DFT results

When a substitutional Ta impurity at the As site (Ta<sub>As</sub>) in trisilver arsenate (Ag<sub>3</sub>AsO<sub>4</sub>) (space group P-43n, no. 218) (1 in 4) is calculated with DFT-PBEsol, the substitution energy is -4.3 eV.
When a substitutional Mn impurity at the Zn site (Mn<sub>Zn</sub>) in zinc-blende ZnS (space group F-43m, no. 216) (1 in 16) is calculated with r²SCAN+rVV10, the substitution energy is -0.2 eV.
When MnPdS<sub>2</sub> (space group R-3m, no. 166) is calculated with DFT-PBEsol (remark: doubtful: it relaxed to a cell whose proportions differ from the given one's by over 8%), the calculated band-gap energy is 0.0 eV.
We ran HISS on the (11-20) surface of Hf2CSi (space group P63/mmc) (8.1 Å film) (remark: doubtful: it includes the strain energy of another functional's geometry) and found that its E<sub>surf</sub> is 2.4 J/m².
We ran rVV10 on a substitutional Se impurity at the Te site (Se<sub>Te</sub>) (site 1 of 3) in Sn<sub>5</sub>Te<sub>6</sub> (space group C2/m, no. 12) (1 in 18) and found that its substitution energy is -0.3 eV.
When a substitutional Er impurity at the Nb site (Er<sub>Nb</sub>) in Mg<sub>3</sub>Nb<sub>6</sub>O<sub>11</sub> (space group P-3m1, no. 164) (1 in 12) is calculated with DFT-r2SCAN (remark: doubtful), the cell spin magnetic moment is 1.25 μB and the highest spin moment of any atom is 2.816 μB.
When CsRbPdSe<sub>2</sub> (0 1 0) (space group Imm2, no. 44) (19.0 Å film) is calculated with PET-OMAD-S (machine-learned potential), the E<sub>surf</sub> is 0.4 J/m².
When Ti<sub>4</sub>Fe<sub>2</sub>PdPtSb<sub>4</sub> (space group I-4, no. 82) is calculated with BEEF-vdW (remark: doubtful: it includes the strain energy of another functional's geometry), the energy of mixing ΔE<sub>mix</sub> (reference states: Ti<sub>2</sub>FePtSb<sub>2</sub> and Ti<sub>2</sub>FePdSb<sub>2</sub>, both in space group I-42d) is 0.215 meV/atom.
When Cs<sub>2</sub>Tl<sub>3</sub>Cl<sub>5</sub> (space group C2/m, no. 12) is calculated with DFT-PBEsol, the electron effective mass is 0.80 mₑ.
We ran DFT-PBEsol on TaRu5 (space group C2/c) and found that its DOS near E<sub>F</sub> (about ±0.4 eV) is 0.981 states/eV per atom.
When Sc<sub>2</sub>HfZr<sub>3</sub>Zn<sub>6</sub> (space group I4mm, no. 107) is calculated with r²SCAN+SOC (remark: doubtful: it includes the strain energy of another functional's geometry), the formation energy per atom is -0.3 eV per atom.
When the neutral O vacancy (V<sub>O</sub>) (next to 3 Mg and 1 Sn) in Mg<sub>4</sub>SnSiO<sub>8</sub> (space group C2/m, no. 12) (28-atom cell, from the pure elements) is calculated with SCAN+rVV10 (remark: doubtful: it includes the strain energy of another functional's geometry), the energy of formation is 5.0 eV.
We ran DFT-r2SCAN on Y<sub>6</sub>Sb<sub>5</sub>Se (0 1 0) (space group C2/m, no. 12) (6.4 Å film) and found that its DOS near E<sub>F</sub> (about ±0.2 eV) is 0.522 states/eV per atom.
We ran DFT-HSE06 on Ru<sub>2</sub>CoAl<sub>3</sub> (1 0 1) (space group P4/mmm, no. 123) (13.9 Å film) (remark: doubtful: it includes the strain energy of another functional's geometry) and found that its E<sub>surf</sub> is 2.8 J/m².
When a substitutional Cl impurity at the Te site (Cl<sub>Te</sub>) (site 5 of 7) in Bi<sub>2</sub>Sb<sub>4</sub>S<sub>2</sub>Te<sub>7</sub> (space group P3m1, no. 156) (1 in 21) is calculated with SOGGA (remark: doubtful: it includes the strain energy of another functional's geometry), the substitution energy is -0.3 eV.
When Ti<sub>5</sub>RuFe<sub>4</sub> (1 1 0) (space group P4/mmm, no. 123) (6.3 Å film) is calculated with DFT-PBEsol, the mean NN distance is 2.488 Å, the film thickness (nucleus to nucleus) is 4.272 Å and the smallest interatomic separation is 2.406 Å.
When a substitutional As impurity at the Ti site (As<sub>Ti</sub>) in Sn<sub>2</sub>TiO<sub>4</sub> (space group P4<sub>2</sub>/mbc, no. 135) (1 in 4) is calculated with DD-r²SCANH (remark: doubtful: the k-mesh, or the interpolation on it, may be too coarse), the calculated largest energy gap near the Fermi level is 0.774 eV, the cell spin magnetic moment is 0.000 μB and the highest spin moment of any atom is 0.000 μB. Experimentally, undoped Sn2TiO4 (P42/mbc) has a band gap of 1.5 eV (powder, surface photovoltage spectroscopy).
When Zn substituting for In in InCoF6 (space group R-3) (1 in 4) is calculated with r²SCAN+rVV10 (remark: doubtful: the run may have ended in a false, metastable or unconverged electronic or spin state), the DOS near E<sub>F</sub> (about ±0.4 eV) is 0.238 states/eV per atom and the spin polarisation of the electronic states near the Fermi level is -80.60 %.
When the (010) surface of NaO3 (space group Imm2) (13.5 Å film) is calculated with HSE03, the calculated band-gap energy is 0.0 eV.
We ran DFT-HSE06 on WMoRu<sub>6</sub> (10-10) (space group P-3m1, no. 164) (9.4 Å film) (remark: doubtful: it includes the strain energy of another functional's geometry) and found that its E<sub>surf</sub> is 3.1 J/m².
When K<sub>4</sub>ZnSb<sub>2</sub> (11-20) (space group R-3m, no. 166) (14.8 Å film) is calculated with DFT-HSE06, the mean NN distance is 3.067 Å, the film thickness (nucleus to nucleus) is 12.04 Å and the smallest interatomic separation is 2.489 Å.
When the (110) surface of In3P2Sb (space group Cmc21) (12.7 Å film) is calculated with PET-OMAD-S (machine-learned potential), the E<sub>surf</sub> is 0.5 J/m².
We ran rVV10 on a substitutional N impurity at the S site (N<sub>S</sub>) (site 5 of 7) in W<sub>3</sub>Mo<sub>2</sub>S<sub>7</sub>Se<sub>3</sub> (space group Cm, no. 8) (1 in 14) and found that its calculated largest energy gap near the Fermi level is 0.570 eV and its calculated energy of the lowest unoccupied state relative to the highest occupied state is 0.000 eV.
When a neutral Ar interstitial defect (Ar<sub>i</sub>) in Ag<sub>14</sub>InSn (space group P4/mmm, no. 123) (32-atom cell, from the pure elements) is calculated with MS-B86bl (remark: doubtful: it includes the strain energy of another functional's geometry), the energy of formation is 7.0 eV.